KAuCl2 (C2/m), (100) surface, 16.3 Å film | GGA-PBEsol | VBM depth below vacuum 6.4 eV
PdNi3Se6 (R3), neutral Vac_Ni defect (site 3 of 3), 30-atom host supercell | HSE12s | DOS within ~0.4 eV of EF 0.427 states/eV per atom
orthorhombic magnesium silicon nitride (Pna2_1), Nb_Si defect, 1 in every 8 substituted | GGA-PBEsol | total spin magnetic moment of the cell 1 μB
CePtIn (P-62m) | GGA-PBEsol | unit-cell parameter a 7.489 angstrom | c-axis lattice parameter 4.058 angstrom [measured: a = 7.653, c = 4.068 Å]
Fe2Pt, (001) film, about 11 Å thick, with Cu for the outermost Fe | GGA-PBEsol | magnetic moment per atom 1.5 μB per atom
TiCo2Si (Fm-3m) | PET-OMat-S (machine-learned potential) | cell volume per atom 12 Å3/atom
TaAu4 (I4/mmm) | PET-MAD-S 1.6 (machine-learned potential) | stiffness matrix element C44 41.06 GPa | Hill-averaged Poisson ratio 0.383 | vL (polycrystal) 3.137 km/s | speed of sound (shear waves, polycrystal) 1.369 km/s | Debye temperature from elastic constants 176.9 K
Fe4ZnGa (C2/m), (100) surface, 14.0 Å film | HISS | magnetic moment per atom 1.9 μB per atom
CsCl-type osmium monosilicide, neutral Vac_Si defect, silicon-rich, 32 atoms/cell | GGA-PBEsol (remark: doubtful) | E_f 2.1 eV
β-beryllium oxide, Rh_Be defect, 1 in every 16 substituted | MS0 (remark: doubtful) | theoretical largest energy gap near the Fermi level 1.897 eV [measured: undoped BeO (P63mc): band gap 10.4 eV]
Ta4CrMo5C4N6 (P3m1), two widely spaced dopants | r²SCAN (remark: doubtful: the cells may differ in a second way, such as a distortion that only some of them made, so their differences needn't come from the stated change) | pair interaction energy E_int (negative values indicate attraction) 0.213 eV
InSbTe3 (P2/m), sheet, 1 layer | r2SCAN+D3(BJ) | E_f -0.2 eV per atom
TiCu2Al4 (R3m), Zr_Ti defect, 1 in every 4 substituted | r²SCAN | DOS within ~0.4 eV of EF 0.467 states/eV per atom
Sc2ZrZn (P4/mmm) | HISS | theoretical band gap Eg 0.0 eV
MgHf4In5 (P4/mmm) | r²SCAN | DOS within ~0.4 eV of EF 0.496 states/eV per atom
Al4Si (I4/m), (110) surface, 13.2 Å film | GGA-PBEsol | WF 4.2 eV
(110) Fe4PtNi surface (Pmmm), film thickness 8.3 Å | LDA | theoretical band gap Eg 0.0 eV
SrAc2S2H4 (I4/mmm), neutral S_i defect, 45-atom host supercell | r²SCAN | largest displacement magnitude among host-lattice atoms 2.331 angstrom
AgSbGa2S5, sheet | GGA-PBEsol | unit-cell parameter a 3.779 angstrom | distance between the outermost atomic planes 12.55 angstrom
(010) TiNb2Mo3 surface (Cmm2), film thickness 9.0 Å | LDA | theoretical band gap Eg 0.0 eV
Pd4Au3In2 (C2/m) | HISS | DOS within ~0.4 eV of EF 0.245 states/eV per atom
Au2Cu2SnBi (I4mm) | HSE | DOS within ~0.4 eV of EF 0.293 states/eV per atom
PdTe4 (Pmna), P_Te defect (4-fold site), 1 in every 32 substituted | MACE-MPA-0 (machine-learned potential) (remark: doubtful: it includes the strain energy of another functional's geometry) | energy of substitution 0.5 eV
YNiCuSi2 (I-4m2), neutral Cu_Ni defect, 25-atom cell, μi = μi(pure element) | HSE (remark: doubtful: it includes the strain energy of another functional's geometry) | E_f 0.6 eV